## B1 hafnium carbide
rev-vdW-DF2 results
atomic volume: 12 A^3/atom

## hashemite (barium chromate)
BEEF-vdW results
atomic volume: 17 A^3/atom
experiment: volume 15.38 Å³/atom (diffraction)